DFT results

When Rb2VSeCl5 (space group I4mm, No. 107) is calculated with HSE, the mean atomic volume is 28.9 Å³/atom.

We ran r²SCAN on Cs2SrBe2F8 (space group R-3m, No. 166) and found that its mean atomic volume is 15.9 Å³/atom.

When Hf2W3Ni (space group C2) (at 8 GPa) is calculated with PET-OMat-S (machine-learned potential), the mean atomic volume is 16.5 Å³/atom.

We ran r²SCAN on SrTiSb2O8 (space group C2/c, No. 15) and found that its mean atomic volume is 15.1 Å³/atom.

We ran GGA-PBEsol on Ir2Ni (space group P-3m1, No. 164) and found that its mean atomic volume is 13.0 Å³/atom.

When trichromium silicide (space group Pm-3n, No. 223) (+2% (001) biaxial strain) is calculated with r2SCAN-L, the mean atomic volume is 11.5 Å³/atom. In experiments on unstrained Cr3Si (Pm-3n), the volume is 11.81 Å³/atom (diffraction).

When half-Heusler MgCuSb (-1.5% (001) biaxial strain) is calculated with PBEsol+D3(BJ), the mean atomic volume is 18.3 Å³/atom. Experiment gives unstrained MgCuSb (F-43m) a volume of 19.55 Å³/atom (diffraction).

We ran PET-OMat-S (machine-learned potential) on stannite Cu2ZnSiS4 (space group I-42m) (-0.8% biaxial strain in the (110) plane) and found that its mean atomic volume is 18.2 Å³/atom. Experimentally, unstrained Cu2ZnSiS4 (Pmn21) has a volume of 18.26 Å³/atom (296 K, diffraction).

When Ni2VSi (space group Pmc21, No. 26) is calculated with r²SCAN, the mean atomic volume is 11.7 Å³/atom.

We ran SevenNet-0+D3(BJ) (machine-learned potential) on perovskite yttrium scandate (uniaxially strained by +1.5% along [100]) and found that its mean atomic volume is 12.4 Å³/atom.

When C4H9PO4S (space group Pc) (+1% uniaxial strain along [001]) is calculated with r2SCAN+D3(BJ), the mean atomic volume is 10.7 Å³/atom.

When CoPt5 (space group P4/mmm, No. 123) is calculated with r²SCAN (remark: doubtful), the mean atomic volume is 14.7 Å³/atom.

We ran HISS on stannous fluoride (space group P4/nmm, No. 129) and found that its mean atomic volume is 14.9 Å³/atom. Measurements on SnF2 (P212121) find a volume of 18.11 Å³/atom (diffraction).

We ran r²SCAN on SrAg6Sn2 (space group P4/mmm, No. 123) and found that its mean atomic volume is 22.1 Å³/atom.

We ran r²SCAN on Cu4Ag3Sn3 (space group P3m1, No. 156) (-4.5% (0001) biaxial strain) and found that its mean atomic volume is 18.1 Å³/atom.

We ran SevenNet-0+D3(BJ) (machine-learned potential) on ZnCdVN3 (space group Cm) and found that its mean atomic volume is 12.7 Å³/atom.

We ran PET-OMAD-S+D3(BJ) (machine-learned potential) on PdN2F14 (space group I4/m, No. 87) (+1.5% (001) biaxial strain) and found that its mean atomic volume is 13.4 Å³/atom.

When ordered Hf0.25Ti0.75Si0.5Ge0.5 (space group Pm, No. 6) (uniaxially strained by +1% along [001]) is calculated with PET-MAD-S 1.6 (machine-learned potential), the mean atomic volume is 16.0 Å³/atom.

When CeNi2P2 (space group I4/mmm, No. 139) (+0.8% (100) biaxial strain) is calculated with PET-OMat-S (machine-learned potential), the mean atomic volume is 14.8 Å³/atom.

We ran SCAN on BaAl4 (space group I4/mmm, No. 139) and found that its mean atomic volume is 23.4 Å³/atom.

When CaTiGe2O7 (space group C2, No. 5) (-0.5% (001) biaxial strain) is calculated with r²SCAN, the mean atomic volume is 12.4 Å³/atom.

When Zr7Te (space group Fm-3m, No. 225) is calculated with r²SCAN, the mean atomic volume is 22.6 Å³/atom.

We ran r²SCAN on SrCu2O3 (space group Pmmn, No. 59) and found that its mean atomic volume is 13.3 Å³/atom.

We ran LAK on SnZrTi2O8 (space group P422, No. 89) and found that its mean atomic volume is 10.7 Å³/atom.

When Ba3CaSi2O9 (space group P-3m1, No. 164) is calculated with MACE-MPA-0 (machine-learned potential), the mean atomic volume is 13.1 Å³/atom.

We ran MACE-MPA-0 (machine-learned potential) on ZrPt5Ag2 (space group I4/mmm, No. 139) and found that its mean atomic volume is 16.7 Å³/atom.

When C2H4N2Se2 (space group P21/c, No. 14) is calculated with r2SCAN+D3(BJ), the mean atomic volume is 13.4 Å³/atom.

We ran HSE on ordered AgAl0.5Ga0.5STe (space group C2, No. 5) and found that its mean atomic volume is 25.9 Å³/atom.

We ran MS-PBEl on Sr3PbSn2O9 (space group P-3m1, No. 164) and found that its mean atomic volume is 14.4 Å³/atom.

When Ca3SiO (space group Imma, No. 74) (-4.5% (010) biaxial strain) is calculated with MACE-MPA-0 (machine-learned potential), the mean atomic volume is 20.3 Å³/atom. In experiments on unstrained Ca3SiO (Pnma), the volume is 20.98 Å³/atom (diffraction).

When InAl5SbAs5 (space group P3m1, No. 156) is calculated with LAK, the mean atomic volume is 25.7 Å³/atom.

We ran r²SCAN on lead zinc tungstate (space group I4/m, No. 87) (under 12 GPa pressure) and found that its mean atomic volume is 12.0 Å³/atom.